Computed values

Crystal  Symmetry  System  Theory  Volume per atom [A^3/atom]  expt.
Zn2ZrS4  P4122  -  r²SCAN+rVV10  20.0  -
triclinic Ni3Si4O14  P-1  -  r²SCAN+U  11.0  -
cubic SnMn22B6  Fm-3m  -  DFT-r2SCAN  11.4  -
monoclinic ScFeCaO4  P21/c  -  r²SCAN+U  11.2  -
triclinic WNi2O5  P-1  -  r²SCAN+rVV10  10.5  -
Na2Sr2Nb6W3Te3O36  P-3m1  -  DFT-r2SCAN  13.6  -
Li3AsO4  Pmn21  -  DFT-r2SCAN  10.4  -
monoclinic Ti2GaSiN5  C2/m  -  DFT-r2SCAN  10.7  -
monoclinic Bi2GeSe5  P21/m  -  r²SCAN+rVV10  28.0  -
triclinic Ru4Co3KO12  P-1  spin polarisation off  DFT-r2SCAN  10.7  -
triclinic VCr2O5  P-1  -  r²SCAN+U  9.8  -
LaNb3Ga2B4  C2/c  -  DFT-r2SCAN  14.8  -
orthorhombic MnFeO3H  Pmmn  -  r²SCAN+U+rVV10  10.9  -
monoclinic Mn2CdS3  Cc  -  DFT-r2SCAN  22.6  -
monoclinic Al4LaSi3  C2/m  -  DFT-r2SCAN  20.7  -
rhombohedral As  R-3m  -  r²SCAN+rVV10  23.8  As (Cmce): volume 22.43 Å³/atom (diffraction)
trigonal Ti3N  P-31c  -  DFT-r2SCAN  13.8  -
triclinic W4Na2O13  P-1  -  DFT-r2SCAN  13.3  -
La2V2Ge3  P2/m  -  DFT-r2SCAN  21.5  -
trigonal CdSrCs2I6  P-3m1  -  r²SCAN+rVV10  45.2  -
monoclinic AuFeZnSe3  P21  -  r²SCAN+rVV10  22.9  -
monoclinic HfGa2O3  C2/m  -  DFT-r2SCAN  18.0  -
orthorhombic VLa2Te4  Imma  -  r²SCAN+rVV10  33.3  -
monoclinic In2CaO2  Cm  -  DFT-r2SCAN  17.7  -
trigonal TiZnBi2O6  P3  -  r²SCAN+D4  14.4  -
monoclinic WNbInN4  C2  -  DFT-r2SCAN  12.5  -
monoclinic ZnCuSrF7  P21/m  -  DFT-r2SCAN  12.6  -
Zr2SnS6  P-3m1  -  r²SCAN+rVV10  22.9  -
orthorhombic HgMg2O3  Pmmn  -  r²SCAN+rVV10  12.4  -
V2SiSe5  P-1  -  r²SCAN+rVV10  23.0  -
triclinic RuNiBa2Te6  P-1  -  DFT-r2SCAN  32.2  -
tetragonal PtCo4  I4/m  -  DFT-r2SCAN  11.9  -